First-principles data

vdW-DF-cx gives orthorhombic PbAl2SnO6 [Amm2, #38] a theoretical E_gap of 0.89 eV.
HSE predicts that MgB4 [Pnma] (+3.6% biaxial strain in the (001) plane) has a theoretical E_gap of 0.51 eV.
GGA-PBEsol predicts that tetragonal YSi2 (yttrium disilicide) [I4_1/amd, #141] (at the lattice parameters of USi2) has a theoretical E_gap of 0.00 eV. Experiment gives unstrained YSi2 (phase not stated) a band gap of 0 eV (metallic, no gap).
HSE gives trigonal Sr2MgH6 [P-3m1, #164] (+1% axial strain in the [11-20] direction) a theoretical E_gap of 3.67 eV.
HSE predicts that monoclinic Ag2VPO6 [C2/m, #12] has a theoretical E_gap of 3.38 eV.
r²SCAN gives orthorhombic K3AuSn4 [Pmmn, #59] (pressure: 1 GPa) a theoretical E_gap of 0.59 eV.
HSE12 predicts that trigonal NbW3Se7Te [P3m1, #156] (+3% axial strain in the [1-100] direction) has a theoretical E_gap of 0.00 eV.
sX-LDA predicts that rhombohedral Ga2TeS [R3m, #160] (-2% axial strain in the [1-100] direction) has a theoretical E_gap of 0.96 eV.
PBE0 predicts that tetragonal Sn2Si5C [I-4, #82] has a theoretical E_gap of 1.51 eV.
HSE predicts that β-aluminum titanate (+2% uniaxial deformation along [001], cell otherwise fixed) has a theoretical E_gap of 4.73 eV.
r2SCAN+rVV10 predicts that orthorhombic CrSBr (chromium sulfide bromide) [Pmmn, #59] has a theoretical E_gap of 0.81 eV. Measurements on it find a band gap of 1.54 eV (FeOCl-type layered, scanning tunnelling spectroscopy).
HSE predicts that monoclinic Rb3CsAg2Bi2 [Pm, #6] has a theoretical E_gap of 1.36 eV.
GGA-PBEsol predicts that tetragonal Ti5Ru3 [P4/mmm, #123] (+1.6% equibiaxial strain in (100)) has a theoretical E_gap of 0.00 eV.
PBE0 gives TiZr2S5Se [Cm] (-2.25% biaxial strain in the (001) plane, other dimensions held) a theoretical E_gap of 1.62 eV.
HSE06@PBE predicts that rhombohedral CsYCl2Br2 [R3m, #160] has a theoretical E_gap of 5.55 eV.
GGA-PBEsol predicts that Ti3C2Si [P63/mmc] (at 3 GPa) has a theoretical E_gap of 0.00 eV. As measured, Ti3C2Si (P63/mmc) at ambient pressure has a band gap of 0 eV (a metal, no gap).
GW (G0W0 from HSE06) predicts that KTlO [C2/m] (-3.6% uniaxial strain along [010], other dimensions held) has a theoretical E_gap of 2.39 eV.
HISS gives monoclinic NaFeHfTe4 [Cm, #8] a theoretical E_gap of 0.00 eV.
M11 gives trigonal La3Y2GaO9 [P3m1, #156] a theoretical E_gap of 8.23 eV.
HSE gives tetragonal Mn4FePtNi4 [P4mm, #99] a theoretical E_gap of 0.00 eV.
sX-LDA predicts that trigonal Mo4S3SeTe4 [P3m1, #156] has a theoretical E_gap of 0.00 eV.
HSE gives tetragonal SbAlPAs [I4_1md, #109] a theoretical E_gap of 0.00 eV.
HSE gives Ca4Bi2O [I4/mmm] (+3.6% shear strain between [001] and [100]) a theoretical E_gap of 1.41 eV.
HISS gives triclinic C3S8 [P-1, #2] (pressure: 1 GPa) a theoretical E_gap of 2.39 eV.
r²SCAN gives Pt2AgNiSi4 [Pm] (+3% biaxial strain in the (001) plane, other dimensions held) a theoretical E_gap of 0.00 eV.
WC predicts that monoclinic Ca2ZrPbO6 [P2_1/c, #14] has a theoretical E_gap of 2.37 eV.
HSE predicts that orthorhombic La6GeAs2 [Amm2, #38] has a theoretical E_gap of 0.00 eV.
AM05 gives monoclinic AgGaSeSO8 [C2/m, #12] (C2/m site ordering, fraction of unlike pairs = 100%) a theoretical E_gap of 1.77 eV.
HSE03 predicts that Pd3In [Pm-3m] has a theoretical E_gap of 0.00 eV.
DFT-LDA gives orthorhombic AuC6F5 [Cmcm, #63] a theoretical E_gap of 1.81 eV.
vdW-DF-C09 gives monoclinic Rh3ReAs4 [Pm, #6] a theoretical E_gap of 0.00 eV.
optB88-vdW predicts that trigonal Hf4Si2CP [P-3m1, #164] has a theoretical E_gap of 0.00 eV.